La2Al17 (R-3m) by r2SCAN+rVV10 => E<sub>form</sub> -0.18 eV/atom
AgTa<sub>2</sub>Te<sub>4</sub> (Pm) by r²SCAN => modulus of rigidity (G) 25 GPa, E 65 GPa
Ag2HgS3SeSn (Cm) by r2SCAN+rVV10 => mass per unit volume 5.90 g/cm³, E<sub>compound</sub> − E<sub>competing</sub> phases 31 meV per atom, cohesive energy (E<sub>coh</sub>) 3.09 eV/atom
CaHf15O31 (P1) by r²SCAN => calculated band gap 3.83 eV
Sc<sub>9</sub>Al<sub>3</sub>N<sub>2</sub> (P-3m1) by r²SCAN => E<sub>form</sub> -0.90 eV/atom
Co2PdS4 (Fd-3m) by r²SCAN => mass per unit volume 5.40 g/cm³, E<sub>compound</sub> − E<sub>competing</sub> phases 31 meV per atom, cohesive energy (E<sub>coh</sub>) 4.10 eV/atom, DOS at the Fermi level 0.53 per eV per atom
Ni3Si (I4/mmm), (112) surface, no spin by r²SCAN => surface energy per unit area 1.93 J m⁻²
ThCu<sub>4</sub>Al<sub>8</sub> (I4/mmm), (100)-oriented surface by r²SCAN => surface energy per unit area 1.09 J m⁻²
Fe2Co5Ga (Pbam), (041) surface by r²SCAN => vacuum work function 4.88 eV
In<sub>2</sub>S<sub>3</sub> (I4<sub>1</sub>/amd), (001)-oriented surface by r²SCAN => surface energy per unit area 0.25 J m⁻²
Nd<sub>2</sub>Rh<sub>4</sub>In<sub>3</sub> (Cmce), (101)-oriented surface by r²SCAN => vacuum work function 4.07 eV
GeSeS (I2<sub>1</sub>2<sub>1</sub>2<sub>1</sub>) by HSE06 => calculated smallest direct gap 2.91 eV, calculated energy gap including spin-orbit interaction 2.67 eV
RbRu<sub>2</sub>S<sub>2</sub> (I4/mmm) by r²SCAN => average volume per atom 20.4 Å3/atom
Nb<sub>2</sub>SnC MAX phase by r²SCAN => mass per unit volume 8.25 g/cm³, E<sub>compound</sub> − E<sub>competing</sub> phases -34 meV per atom, cohesive energy (E<sub>coh</sub>) 6.40 eV/atom, DOS at the Fermi level 0.41 per eV per atom; vs expt.: density 8.4 g/cm³ (theoretical density from lattice parameters)
ScCoB<sub>2</sub> (Pnma) by r2SCAN, for its lowest face => surface energy 2.28 J m⁻², Φ 2.80 eV
Pt2CuAl (P4/mmm), interstitial B by r²SCAN => binding energy of an extra boron atom to the host lattice -1.28 eV, lattice volume expansion due to a single boron interstitial 11.6 Å³, ΔM<sub>tot</sub> of the cell on adding one B atom 0.00 μB
Fe3InGe2 (P6/mmm) by r²SCAN => maximum on-site magnetic moment 2.34 μB, magnetisation μ<sub>0M</sub> 0.00 T, modulus of the electron spin polarization P(E<sub>F</sub>) 0.00 %, FM stabilisation energy against the most favourable competing order -42 meV per magnetic atom
Sc<sub>17</sub>Ir<sub>6</sub>WO<sub>36</sub> (P1) by r²SCAN (remark: the magnetic order is undecided) => maximum on-site magnetic moment 1.24 μB, magnetisation μ<sub>0M</sub> 0.05 T, FM stabilisation energy against the most favourable competing order -1 meV per magnetic atom
Ti3Se3S (Cm) by r2SCAN+rVV10 => magnetization M 0.00 μ_B/atom
Zn<sub>2</sub>Mo<sub>3</sub>O<sub>8</sub> (P6<sub>3</sub>mc) by HSE06 => average volume per atom 10.9 Å3/atom; vs expt.: volume 11.06 Å³/atom (293 K, diffraction)
Pd3HoS4 (Pm-3n, No. 223) by r²SCAN => E<sub>form</sub> -1.04 eV/atom
La<sub>2</sub>O<sub>2</sub>(O<sub>2</sub>) (C2/m) by r²SCAN => E<sub>form</sub> -3.12 eV/atom
KNbOI<sub>4</sub> (C2) by DD-r2SCANH with spin-orbit coupling => offset of the lowest direct gap above the band gap computed with DD-r²SCANH 0.00 eV
GeSb<sub>2</sub>Se<sub>4</sub> (R3m) by r2SCAN+D4 => sliding energy barrier 2.38 meV Å⁻², energy barrier for interlayer sliding at the more resistant gap if two exist 2.38 meV Å⁻²